Simulation summary

Task: estimate the r2SCAN+U result for CsFeBP3O11 [#62].
Answer: V/N 14 Å³/atom
When it is measured, the volume is 13.38 Å³/atom (293 K, diffraction).